First-principles data

| formula | symmetry | system | functional | remark | result | experimental value |
|---|---|---|---|---|---|---|
| BaPd6Si4 | P-6m2 | - | DFT (PBEsol) | - | DOS within ~0.4 eV of EF 0.418 states/eV per atom | - |
| Ni3AlZn2Ga intermetallic | C2/m, #12 | - | DFT (PBEsol) | - | DOS within ~0.4 eV of EF 0.477 states/eV per atom; excess enthalpy over a mechanical mixture of R-3m Ni3Zn3Ga and R-3m Ni3Al3Ga 5.868 meV atom⁻¹ | - |
| Mg2FeCo3 intermetallic | R-3m, #166 | neutral Fe vacancy (VFe), 24 atoms/cell | HSE12 | - | DOS within ~0.4 eV of EF 0.263 states/eV per atom; DOS spin polarization near EF -8.83 %; net μ_spin per cell 31.53 μ_B; maximum local spin moment 3.235 μ_B | - |
| calcium gold aluminum silicide (CaAu4Al8Si) | P4mm, #99 | Pt dopant on an Au site (PtAu) (site 4 of 4), substituted fraction x = 1/8 | DFT (r2SCAN) | - | DOS within ~0.4 eV of EF 0.276 states/eV per atom | - |
| fcc Ir | Fm-3m | Re substituting for Ir, 1.85% Re | hybrid DFT (HSE06) | - | DOS within ~0.4 eV of EF 0.648 states/eV per atom | - |
| tantalum molybdenum telluride (TaMoTe4) | - | free-standing 2D crystal | DFT (LDA) | - | DOS within ~0.4 eV of EF 0.465 states/eV per atom | - |
| ZrPt3Se5Te3 | P3m1, #156 | - | HSEsol | - | DOS within ~0.4 eV of EF 0.254 states/eV per atom | - |
| barium molybdenum oxide (BaMoO3) | P63/mmc, #194 | neutral Mo interstitial (Mo_i), 40 atoms/cell | DFT (PBEsol) | - | DOS within ~0.4 eV of EF 0.371 states/eV per atom | - |
| cobalt iridium fluoride (CoIrF6) | R-3, #148 | neutral Co antisite on the Ir site (CoIr), 32 atoms/cell | DFT (r2SCAN) | - | DOS within ~0.4 eV of EF 0.439 states/eV per atom; DOS spin polarization near EF -79.78 %; net μ_spin per cell 20 μ_B; maximum local spin moment 3.029 μ_B | - |
| Sc4BiSe2 | P21/m | - | r2SCAN+SOC | - | DOS within ~0.4 eV of EF 0.622 states/eV per atom | - |
| PdAuSn4 intermetallic | P4/mmm, #123 | In dopant on a Sn site (InSn), substituted fraction x = 1/16 | DFT (r2SCAN) | - | DOS within ~0.4 eV of EF 0.385 states/eV per atom | - |
| barium vanadium oxide (Ba5V5O14) | P-3m1, #164 | Cr dopant on a vanadium site (Cr_V) (site 2 of 3), substituted fraction x = 1/5 | DFT (PBEsol) | - | DOS within ~0.4 eV of EF 0.363 states/eV per atom; DOS spin polarization near EF 7.93 %; net μ_spin per cell 4.538 μ_B; maximum local spin moment 2.040 μ_B | - |
| iron cobalt palladium phosphide (FeCoPd2P2) | P-4m2, #115 | Li dopant on a Pd site (LiPd), substituted fraction x = 1/8 | r2SCAN+SOC | - | DOS within ~0.4 eV of EF 0.504 states/eV per atom | - |
| strontium zirconium aluminum oxide (Sr2ZrAlO6) | Fm-3m, #225 | - | DFT (r2SCAN) | - | DOS within ~0.4 eV of EF 0.470 states/eV per atom | - |
| Ta6Ru5Rh intermetallic | C2/m, #12 | - | hybrid DFT (HSE06) | - | DOS within ~0.4 eV of EF 0.460 states/eV per atom | - |
| Pt2NiGa intermetallic | P4/mmm, #123 | Al dopant on a Ga site (AlGa), substituted fraction x = 1/8 | optB86b-vdW | - | DOS within ~0.4 eV of EF 0.785 states/eV per atom; DOS spin polarization near EF -13.33 %; maximum local spin moment 0.354 μ_B | - |
| cobalt palladium germanide (CoPd2Ge8) | P-1, #2 | - | DFT (r2SCAN) | - | DOS within ~0.4 eV of EF 0.369 states/eV per atom | - |
| TiMo5PtAl | Pmm2 | neutral Ti-on-Al antisite, 32-atom cell | DFT (PBEsol) | - | DOS within ~0.4 eV of EF 0.901 states/eV per atom | - |
| TiCoAl intermetallic | Cmcm, #63 | neutral Ti antisite on the Al site (TiAl), 36 atoms/cell | hybrid DFT (HSE06) | - | DOS within ~0.4 eV of EF 0.405 states/eV per atom | - |
| Ca6Au5Cu intermetallic | Cmmm, #65 | neutral Ca antisite on the Au site (CaAu) (site 1 of 3), 36 atoms/cell | hybrid DFT (HSE06) | - | DOS within ~0.4 eV of EF 0.561 states/eV per atom | - |
| Pt3NiCuAl3 intermetallic | R3, #146 | neutral Al vacancy (VAl), 32 atoms/cell | DFT (r2SCAN) | - | DOS within ~0.4 eV of EF 0.386 states/eV per atom | - |
| Np2NSb | R-3m, #166 | C dopant on a N site (CN), C doping level: 14.3% | DFT (LDA) | doubtful: it relaxed to a cell whose proportions differ from the given one's by over 8% | DOS within ~0.4 eV of EF 2.339 states/eV per atom; DOS spin polarization near EF 56.25 %; net μ_spin per cell 39.25 μ_B; maximum local spin moment 2.292 μ_B | - |
| ruthenium zinc silicide (Ru6ZnSi5) | C2/m, #12 | neutral Zn antisite on the Ru site (ZnRu) (next to 6 Ru, 6 Si and 2 Zn), 24 atoms/cell | hybrid DFT (HSE06) | - | DOS within ~0.4 eV of EF 0.188 states/eV per atom | - |
| TaMoSiC3 | Cm, #8 | - | DFT (PBEsol) | - | DOS within ~0.4 eV of EF 0.479 states/eV per atom; Voigt–Reuss–Hill shear modulus 70.96 GPa; VRH Young's modulus 192.5 GPa; ν (Hill average) 0.356; longitudinal wave speed cL in a polycrystal 6.419 km/s; transverse wave speed cT in a polycrystalline solid 3.032 km/s | - |
| niobium selenide (NbSe2) | P63/mmc, #194 | - | hybrid DFT (HSE06) | - | DOS within ~0.4 eV of EF 0.522 states/eV per atom | - |
| hexagonal MgB2 | - | S dopant on a B site (SB), substituted fraction x = 1/48 | DFT (r2SCAN) | - | DOS within ~0.4 eV of EF 0.198 states/eV per atom | - |
| magnesium vanadium oxide (MgV2O4) | I41/amd, #141 | - | hybrid DFT (HSE06) | not the ground state | DOS within ~0.4 eV of EF 0.007 states/eV per atom; maximum local spin moment 1.664 μ_B | ordered moment 0.7 μB (for V, neutron diffraction) |
| TiZnIn2 intermetallic | P4/mmm, #123 | Au dopant on a Zn site (AuZn), substituted fraction x = 1/8 | HSEsol | - | DOS within ~0.4 eV of EF 0.270 states/eV per atom | - |
| cobalt boride (Co2B) | I4/mmm, #139 | - | DFT (r2SCAN) | - | DOS within ~0.4 eV of EF 1.035 states/eV per atom; DOS spin polarization near EF -72.23 %; maximum local spin moment 1.127 μ_B; ν (Hill average) 0.394; longitudinal wave speed cL in a polycrystal 6.457 km/s; transverse wave speed cT in a polycrystalline solid 2.704 km/s | Co2B (tetragonal CuAl2-type, I4/mcm): ordered moment 0.8 μB (for Co) |
| TiNbMo intermetallic | P3m1, #156 | W dopant on a Mo site (WMo), substituted fraction x = 1/9 | vdW-DF2 | - | DOS within ~0.4 eV of EF 1.174 states/eV per atom | - |
| TiV3C2P2 | P3m1, #156 | As dopant on a P site (As_P) (next to 3 Ti and 3 V), substituted fraction x = 1/8 | hybrid DFT (HSE06) | - | DOS within ~0.4 eV of EF 0.275 states/eV per atom | - |
| orthorhombic Cu2GeSe3 | - | Sn dopant on a Ge site (SnGe), substituted fraction x = 1/5 | hybrid DFT (HSE06) | doubtful: the average over energy may be far from the value at the Fermi level itself, and can even change the other way | DOS within ~0.4 eV of EF 0.051 states/eV per atom | - |